According to GGA-PBEsol, the neutral Pb vacancy (site 3 of 6) in monoclinic Pb6 S1 Se6 Sn1 [Cm] (42-atom cell, from the pure elements) has a formation energy of 1.87 eV.
According to MACE-MPA-0 (machine-learned potential), rhombohedral Co4 Cr1 Fe3 Mn3 Si5 [R3m] has a shear modulus (Hill average) of 105.8 GPa, a Young's modulus (Hill average) of 267.7 GPa, an elastic constant C11 of 361.8 GPa, an elastic constant C12 of 116.4 GPa, an elastic constant C13 of 90.36 GPa and an elastic constant C33 of 389.2 GPa.
At the r²SCAN+D3(BJ) level, a Se dopant on a Cl site (2-fold site) in monoclinic Br1 Cl2 O1 Ta1 [C2/m] (1 in 12) shows a lattice constant a of 13.13 Å, a lattice constant b of 3.798 Å, a lattice constant c of 11.41 Å, a mean distance from the doped site to its 2 nearest neighbours of 2.684 Å and a change in volume per atom of 0.665 %.
At the PET-OMat-S (machine-learned potential) level, orthorhombic K1 Li2 Sb1 [Pmmn] (remark: without LO-TO splitting) shows a highest zone-center phonon of 386 cm⁻¹.
According to r2SCAN meta-GGA, AgInSe2 [C2/m] has a volume of 22.6 Å³ per atom. Experimentally, AgInSe2 (I-42d) has a volume of 27.27 Å³/atom (diffraction).
At the HSE06 hybrid DFT level, a neutral interstitial H atom in orthorhombic B1 Pt2 [Fddd] (24-atom cell) shows a density of states within about 0.4 eV of the Fermi level of 0.208 states/eV per atom.
According to GGA-PBEsol, a (110) slab of tetragonal Ge1 Si2 [I4$_1$/amd] (6.9 Å film, hydrogen-capped) has a calculated smallest direct gap of 1.571 eV.
At the GGA-PBEsol level, orthorhombic Cu1 Fe5 Ni6 [Cmmm] shows a lattice constant a of 3.507 Å, a lattice constant b of 10.56 Å and a lattice constant c of 6.997 Å.
At the BEEF-vdW level, orthorhombic Ge1 Hf1 Mo1 [Pnma] (remark: doubtful: it includes the strain energy of another functional's geometry) shows a formation energy of -0.51 eV per atom.
At the r2SCAN meta-GGA level, a (100) slab of orthorhombic Al3 Ta2 [Fdd2] (6.8 Å film) shows a density of states within about 0.2 eV of the Fermi level of 0.475 states/eV per atom.
According to HSE06 hybrid DFT, a (010) slab of orthorhombic Ba1 Co1 O3 [Cmcm] (9.6 Å film) has a magnetic moment of 0.60 μB per atom.
At the r2SCAN meta-GGA level, a neutral Zn vacancy (site 3 of 3) in Ba2Au3Zn4Sn [P-4m2] (30-atom cell, from the pure elements) shows a formation energy of 0.55 eV.
According to AM05, a neutral interstitial Li atom in trigonal O6 Sn1 V2 [P$\bar{3}$1m] (27-atom cell, from the pure elements) (remark: doubtful: it includes the strain energy of another functional's geometry) has a formation energy of -0.97 eV.
According to GGA-PBEsol, the (010) surface of LaSeO3F [P21/m] (3.7 Å film) has an electron affinity of 2.43 eV.
At the HSE06 hybrid DFT level, a (010) slab of orthorhombic Al3 Co1 Ir1 Ni1 [Amm2] (8.2 Å film) shows a magnetic moment of 0.26 μB per atom.
At the HSE12s level, a neutral Ru vacancy (site 1 of 2) in Ti4Ru2NiAl9 [P4mm] (32-atom cell) shows a density of states within about 0.4 eV of the Fermi level of 0.508 states/eV per atom.
At the HSEsol level, a (010) slab of monoclinic Hg3 S1 Se2 [Cc] (12.8 Å film) shows a calculated band gap of 0.93 eV.
According to GGA-PBEsol, the neutral As vacancy (site 1 of 2) in orthorhombic ordered YAs$_{0.75}$Sb$_{0.25}$ [Cmmm] (32-atom cell, from the pure elements) has a formation energy of 3.48 eV.
At the HSE06 hybrid DFT level, a Se dopant on an I site (site 3 of 4) in monoclinic Cs2 Hg1 I4 [P2$_1$] (1 in 16) shows a calculated gap between filled and empty levels of 1.349 eV, a net spin moment of the cell of 1 μB and a largest spin moment on one atom of 0.477 μB.
According to HSE06 hybrid DFT, orthorhombic Cu2 Mg1 S2 Se2 Si1 [Fmm2] has a calculated band gap of 2.40 eV.
At the GGA-PBEsol level, a (100) slab of orthorhombic Al1 Bi1 O3 [Pnma] (8.1 Å film) shows a surface energy of 1.12 J/m².
According to HISS, a (100) slab of tetragonal Sc1 W1 [P4/nmm] (11.2 Å film) has a calculated band gap of 0.00 eV.
At the HSE06 hybrid DFT level, ScZr3Zn8 [P3m1] shows a density of states within about 0.4 eV of the Fermi level of 0.708 states/eV per atom.
At the HSE06 hybrid DFT level, the (11-20) surface of BaIrGa2 [R-3m] (6.4 Å film) shows a work function of 3.19 eV.
At the TM level, substitutional Co (14-fold site) in A15 W (1 in 32) shows a density of states within about 0.4 eV of the Fermi level of 0.472 states/eV per atom, a spin polarisation near the Fermi level of -2.87 %, a net spin moment of the cell of 2.023 μB and a largest spin moment on one atom of 1.434 μB.
According to vdW-DF3-opt2, a (10$\bar{1}$0) slab of trigonal Au1 Rh1 Sn2 [P$\bar{3}$m1] (10.8 Å film) (remark: doubtful: it includes the strain energy of another functional's geometry) has a surface energy of 1.03 J/m².
At the GGA-PBEsol level, a (10$\bar{1}$0) slab of trigonal Ba1 La2 Se3 [P$\bar{3}$m1] (7.5 Å film) shows a surface energy of 1.20 J/m².
At the TM level, a (110) slab of cubic Cr1 Fe1 Si1 [F$\bar{4}$3m] (5.6 Å film) (remark: doubtful) shows a largest spin moment on one atom of 2.024 μB.
According to GGA-PBEsol, a Cl dopant on a Te site (site 2 of 2) in cubic Pd13 Te3 [Fd$\bar{3}$m] (1 in 6) has a substitution energy of 1.90 eV.
At the MS1 level, a Mg dopant on a Be site in tetragonal Be1 N2 O1 Sr3 [P4/mmm] (1 in 4) shows a substitution energy of 2.38 eV.
According to HSE12s, tetragonal Mg1 Rh3 Ti2 [P4/mmm] has a density of states within about 0.4 eV of the Fermi level of 0.534 states/eV per atom.
At the r2SCAN meta-GGA level, a (100) slab of CaBe2Ge2-type SrPd$_2$Sb$_2$ (13.9 Å film) shows a work function of 4.08 eV.